Simulation summary

IrV3O9 (C2/c); r2SCAN+U; volume per atom: 15.4 Å³/atom
Ag₂PdO₃ (C2/m, monoclinic); r2SCAN; volume per atom: 13.1 Å³/atom
(SF₃)(BF₄) (R3m, rhombohedral); HSE06+D3; volume per atom: 14.9 Å³/atom; vs experiment: (SF3)(BF4) (Pnma): volume 13.77 Å³/atom (diffraction)
Cu₂InAlSeS₃ (P1, triclinic); r2SCAN+rVV10; volume per atom: 20.3 Å³/atom